Calculated properties

Crystal  Space group  System  Theory  Volume [Å³/atom]  expt.
MgO  Fm-3m  -  rVV10  9.6  volume = 9.34 Å³/atom (diffraction)
ordered Cd0.25Zn0.75S  No. 156  +2% biaxial strain in the (0001) plane  PBEsol  21.0  -
BiSb3S6  No. 160  -  SevenNet-l3i5+D3(BJ) (machine-learned potential)  23.5  -
Sn4Pd  No. 68  -  PET-MAD-S 1.6 (machine-learned potential)  24.2  volume = 23.55 Å³/atom (diffraction)